Nb2WMo (Pmm2), at 4 GPa / WC / average DOS within approximately ±0.2 eV of the Fermi level 0.576 states/eV per atom
NbNO (I41md, tetragonal), under 16 GPa pressure / PET-OMAD-S (machine-learned potential) / average volume per atom 12.0 Å^3/atom; vs expt.: NbNO (P21/c) at ambient pressure: volume 10.65 Å³/atom (diffraction)
ordered TiGe0.25Si1.75 (C2, monoclinic), +2% uniaxial strain parallel to [001] / GGA-PBEsol / E_strain 4.748 meV per atom / uniaxial tensile stress (negative in compression) 5.532 GPa
InGaO3 (Cm, monoclinic), -1.5% uniaxial strain parallel to [010] / PBE+D3(BJ) / calculated band gap 1.26 eV; vs expt.: unstrained InGaO3 (β-Ga2O3 type, C2/m): band gap 3.3 eV (approximate)